First-principles data

With r2SCAN+U, we obtain for La2ZnFeO6 (space group #148) (calculated at 300 K) a cubic forces at classical thermal displacements percent of harmonic of 17, a four phonon percent of heat carrying phonons scattering of 20 and a tunnelling percent of conductivity of 39. With r2SCAN meta-GGA, we obtain for NaLi2PO4 (space group Pnma) (at 600 K) a cubic forces at classical thermal displacements percent of harmonic of 21, a four phonon percent of heat carrying phonons scattering of 26 and a tunnelling percent of conductivity of 34. With HSE06 + SOC, we obtain for holes in TeS (space group P1) a Seebeck coefficient at 600 K (doping 1e+18 per cm³) of 613 μV/K, a Seebeck coefficient at 600 K (doping 1e+19 per cm³) of 417 μV/K, a Seebeck coefficient at 600 K (doping 1e+20 per cm³) of 236 μV/K and a Seebeck coefficient at 600 K (doping 1e+21 per cm³) of 89 μV/K. Calculations on KBaPSe4 (space group Pnma) with HSE06 hybrid DFT yield an electronic permittivity of 4.41, a refractive index of 2.10, a birefringence of 0.131, a reflectance below the gap of 0.126 and an electronic polarisability of 27.5 Å³ per formula unit. With r2SCAN meta-GGA, we obtain for Ca3Cu2Zn2P4 (space group #164) a static permittivity of 18.0. With HSE06 + SOC, we obtain for conduction electrons in HfZrON2 (space group #107) a highest power factor over relaxation time (300 K) of 10 ×10¹⁰ W/(m K² s), a highest power factor over relaxation time (600 K) of 20 ×10¹⁰ W/(m K² s) and a highest power factor over relaxation time (900 K) of 30 ×10¹⁰ W/(m K² s). Calculations on holes in rhombohedral bismuth iodide with r2SCAN + SOC yield a Seebeck coefficient at 900 K (doping 1e+18 per cm³) of 759 μV/K, a Seebeck coefficient at 900 K (doping 1e+19 per cm³) of 569 μV/K, a Seebeck coefficient at 900 K (doping 1e+20 per cm³) of 371 μV/K and a Seebeck coefficient at 900 K (doping 1e+21 per cm³) of 174 μV/K. Calculations on wurtzite zinc(II) selenide with r2SCAN meta-GGA (remark: without LO-TO splitting) yield a top optical phonon of 214 cm-1. Experiment gives ZnSe (zinc blende, F-43m) a highest zone-centre phonon of 205 cm⁻¹ (powder, 300 K, Raman scattering). Calculations on Zr5ZnSb3 (space group #193) with PBEsol + SOC yield a superconducting temperature at other mu star (0.10) of 0.00 K and a superconducting temperature at other mu star (0.16) of 0.00 K. Calculations on LiErSe2 (space group #166) with r2SCAN meta-GGA yield a rms displacement at 298 K (Li, c) of 0.184 Å, a rms displacement at 298 K (Li, perpendicular to c) of 0.203 Å, a rms displacement at 298 K (Er, c) of 0.106 Å, a rms displacement at 298 K (Er, perpendicular to c) of 0.085 Å, a rms displacement at 298 K (Se, c) of 0.094 Å and a rms displacement at 298 K (Se, perpendicular to c) of 0.092 Å. Calculations on BaAgB9O15 (space group #161) (calculated at 300 K) with r2SCAN meta-GGA yield a frequency below which heat is carried in 100 nm grains (50%) of 265 cm-1 and a frequency below which heat is carried in 100 nm grains (90%) of 620 cm-1. With HSE06 + SOC, we obtain for holes in BaCdS2 (space group #62) a Seebeck coefficient at 900 K (doping 1e+18 per cm³) of 726 μV/K, a Seebeck coefficient at 900 K (doping 1e+19 per cm³) of 528 μV/K, a Seebeck coefficient at 900 K (doping 1e+20 per cm³) of 330 μV/K and a Seebeck coefficient at 900 K (doping 1e+21 per cm³) of 133 μV/K. With HSE06 + SOC, we obtain for holes in Ag4Bi3InS8 (space group #166) a highest power factor over relaxation time (300 K) of 30 ×10¹⁰ W/(m K² s), a highest power factor over relaxation time (600 K) of 70 ×10¹⁰ W/(m K² s) and a highest power factor over relaxation time (900 K) of 110 ×10¹⁰ W/(m K² s). With r2SCAN meta-GGA, we obtain for BiGeF7 (space group #4) a volume of 14.1 Å³/atom. With r2SCAN meta-GGA, we obtain for CaNiSi2 (space group #63) a highest phonon frequency of 428 cm-1, a mean phonon frequency of 234 cm-1, a Debye temperature of the mean phonon frequency of 449 K, a widest phonon gap of 34 cm-1, a zero point energy of 43.5 meV/atom and an isochoric specific heat at 298 K of 0.574 J/(g K). Calculations on Ba2SrBiO6 (space group #14) with r2SCAN meta-GGA yield a mean phonon frequency of 229 cm-1, a Debye temperature of the mean phonon frequency of 439 K, a widest phonon gap of 99 cm-1, a zero point energy of 42.5 meV/atom and an isochoric specific heat at 298 K of 0.328 J/(g K).